Computed values

| crystal | symmetry | case | method | remark | result | measured |
|---|---|---|---|---|---|---|
| cuprostibite (dicopper antimonide) | - | - | BEEF-vdW, with its ensemble's spread | - | energy of formation 0.04 eV per atom | formation enthalpy = -2.75 kcal/mol, or -0.0398 eV/atom |
| CsOH | Cmc21 | - | HSE06+D3 | - | energy of formation -1.43 eV per atom | CsOH (Cmcm): formation enthalpy = -406.7 kJ/mol, or -1.405 eV/atom (298 K) |
| cubic calcium zirconium oxide | Pm-3m, no. 221 | - | revPBE | - | lattice constant a 4.159 Å | a = 4.02 Å (diffraction) |
| tetragonal BiOCl | P4/nmm | - | BEEF-vdW | - | lattice constant a 3.939 Å; lattice constant c 8.073 Å | a = 3.883, c = 7.347 Å (tetragonal) |
| CsInCl3 | I4/m, no. 87 | cell and ions relaxed in r2SCAN+rVV10 | r2SCAN+rVV10 with independent particles and HSE06's gap, where absorption reaches 1 per μm | by direct transitions alone, 0.12 eV above the indirect gap | calculated optical gap 2.69 eV | optical gap = 2.9 eV (charge-ordered distorted double perovskite, 300 K, optical absorbance in diamond anvil cell) |
| perovskite lanthanum rhodate | - | - | revTPSS | - | energy of formation -2.16 eV per atom | - |
| barium orthovanadate | R-3m, no. 166 | - | AM05 | without LO-TO splitting | top optical phonon 858 cm⁻¹ | - |
| alpha-Bi2O3 | P21/c | - | r2SCAN0 | - | energy of formation -1.18 eV per atom | formation enthalpy = -578 kJ/mol (298 K) |